DFT results

[PET-OMAD-S (machine-learned potential)] wurtzite CdSe in P6_3mc, No. 186: G_Hill = 14.21 GPa, Hill-averaged Young's modulus = 39.02 GPa, C11 = 70.71 GPa, C12 = 44.69 GPa, C13 = 37.23 GPa, C33 = 82.00 GPa [lab value: shear modulus 15.3 GPa, Young's modulus 50 GPa, C11 74.9 GPa (single crystal, 300 K), C12 45.16 GPa (hexagonal, single crystal, 298 K), C13 39.26 GPa (single crystal, 298 K), C33 83.55 GPa (hexagonal, single crystal, 298 K)]
[HSE06] Sr2Ni2Cu2SiGe in P3m1, No. 156, superlattice with a 1 + 1 repeat (remark: doubtful: it includes the strain energy of another functional's geometry): formation energy from the elements = -0.37 eV per atom
[r²SCAN] tantalum niobium boride TaNbB3 in Amm2, No. 38, superlattice with a 1 + 1 repeat: mean separation ⟨d⟩ between tantalum and its 7 closest neighbors = 2.421 Å
[PET-OMAD-S (machine-learned potential)] NbVReMoB4 in Cm, 1 + 1 superlattice: atomic volume = 10.0 Å^3/atom
[r²SCAN] MgCuAgSnTe4 in P222, 1 + 1 superlattice: formation energy from the elements = -0.38 eV per atom
[HSE06] SnAt2, 2D form, 2L, parallel, top-layer At over bottom-layer Sn: calculated bandgap energy = 1.95 eV
[PBEsol] V-Ga-Ni compound V6GaNi in P-4m2, No. 115, superlattice with a 2 + 2 repeat: near-Fermi-level density of states (DOS, window half-width ≈ 0.4 eV) = 1.262 states/eV per atom
[RPA@PBEsol] B2 VFe (remark: doubtful: it includes the strain energy of another functional's geometry): formation energy from the elements = -0.05 eV per atom
[r²SCAN+D3(BJ)] Ga2TeSe, sheet, two layers, parallel, Se over a hollow (remark: doubtful): electron affinity (EA) = 3.66 eV
[LDA] Ba2Mg2BiSbH2 in P4mm, No. 99, superlattice with a 1 + 1 repeat: calculated bandgap energy = 0.60 eV
[PBEsol] barium zirconium titanium oxide Ba2ZrTiO6 in P4mm, No. 99, superlattice with a 2 + 2 repeat: atomic volume = 13.6 Å^3/atom
[PET-OMAD-S (machine-learned potential)] YSiGe in P6/mmm, No. 191, superlattice with a 4 + 4 repeat: atomic volume = 19.8 Å^3/atom
[HSE06] RbTlK2Cd2O4 in P4mm, No. 99, superlattice with a 1 + 1 repeat: formation energy from the elements = -0.90 eV per atom
[mTASK] silver indium selenide AgInSe2 in R-3m, No. 166: calculated bandgap energy = 0.00 eV [lab value: AgInSe2 (chalcopyrite, I-42d): band gap 1.24 eV (300 K)]
[r²SCAN] Ti-Ag compound TiAg in Pmma, No. 51: unit-cell edge length a = 4.657 Å, unit cell dimension b = 2.911 Å, c = 5.059 Å, mass density = 7.543 g/cc, nearest-neighbor distance averaged over all atoms = 2.865 Å, mean separation ⟨d⟩ between silver and its 12 closest neighbors = 2.893 Å
[r²SCAN] In8TeSeS2 in Pmm2, 1 + 1 superlattice: calculated bandgap energy = 0.00 eV
[PBEsol] CrB-type YGe in Cmcm, No. 63: formation energy from the elements = -0.98 eV per atom
[PBEsol] Co2ZnSi in P4/mmm: formation energy from the elements = -0.45 eV per atom
[PBEsol] ZrTiTa2V4Ge4 in Pmm2, No. 25, superlattice with a 1 + 1 repeat: atomic volume = 15.3 Å^3/atom
[PBEsol] TaRhCu in I4mm: atomic volume = 14.4 Å^3/atom
[HSE06] RuPtCoNi2Al3 in R3m, No. 160, superlattice with a 1 + 1 repeat: near-Fermi-level density of states (DOS, window half-width ≈ 0.4 eV) = 0.189 states/eV per atom, spin polarisation near the Fermi level = 48.56 %, largest atomic spin magnetic moment = 2.196 μB
[EAM (force field)] Pd-Pt-Ni-Cu compound Pd2Pt2NiCu3 in P4/mmm, No. 123, superlattice with a 2 + 2 repeat: G_Hill = 49.13 GPa, Hill-averaged Young's modulus = 134.4 GPa, C11 = 214.7 GPa, C12 = 147.9 GPa, C13 = 152.9 GPa, C33 = 188.2 GPa
[PBEsol] B2 Mo0.5W0.5, superlattice with a 1 + 1 repeat: bulk modulus = 304 GPa
[PBEsol] Hf-Fe compound Hf2Fe7 in C2/m, No. 12: mass density = 10.63 g/cc, nearest-neighbor distance averaged over all atoms = 2.488 Å, unit-cell edge length a = 4.747 Å, unit cell dimension b = 8.228 Å, c = 6.190 Å, angle between the a and c axes of the conventional cell = 104.9 deg